{"formula": "SnSi11", "sg": "P-4m2, no. 115", "case": "(001)-plane biaxial strain: +2%", "xc": "r2SCAN meta-GGA", "lowest zone-center optical phonon frequency (negative if imaginary) [1/cm]": 73.42}
{"formula": "B4N3P", "sg": "P-6m2, no. 187", "xc": "GFN1-xTB (tight binding)", "remark": "doubtful: it relaxed to a cell whose proportions differ from the given one's by over 8%", "incompressibility [GPa]": 117}
{"formula": "SrSnBr4", "sg": "P4/nmm", "xc": "DFT-LDA", "remark": "doubtful: it includes the strain energy of another functional's geometry", "formation energy from the elements [eV/atom]": -1.6}
{"formula": "Ga2In2AsSb3", "sg": "Pm", "case": "-1% biaxial strain in the (100) plane", "xc": "DFT-LDA", "ΔE vs. the undeformed cell [meV atom⁻¹]": 2.089, "average in-plane stress (tensile positive) [GPa]": -1.178}
{"formula": "Hf3GeSi2N8", "sg": "Pm, no. 6", "xc": "GLLB-SC", "electron effective mass [mₑ]": 0.43}
{"formula": "AlAgS2", "sg": "P3m1, no. 156", "experimental value": "volume 18.14 Å³/atom (diffraction)", "xc": "PBE+D3(BJ)", "cell volume per atom [Å^3/atom]": 18}
{"formula": "γ′-AlNi3", "sg": "Pm-3m, no. 221", "experimental value": "ordered moment 0.075 μB (cubic Cu3Au type (L1_2), for Ni, magnetisation)", "xc": "optB88-vdW", "average DOS within approximately ±0.2 eV of the Fermi level [states/eV per atom]": 0.888, "avg. Fermi velocity vF [10⁵ m/s]": 2.418, "spin polarization near EF [%]": -39.40, "max. atomic spin moment ms [Bohr magnetons]": 0.237}
{"formula": "SnTaS4", "case": "two-dimensional crystal, uniaxial strain εyy = +0.75%, y in-plane and ⊥ shortest lattice vector", "xc": "DFT-LDA", "average DOS within approximately ±0.2 eV of the Fermi level [states/eV per atom]": 0.419, "ΔE vs. the undeformed cell [meV atom⁻¹]": 0.580, "uniaxial stress (tension positive) [N/m]": 0.557}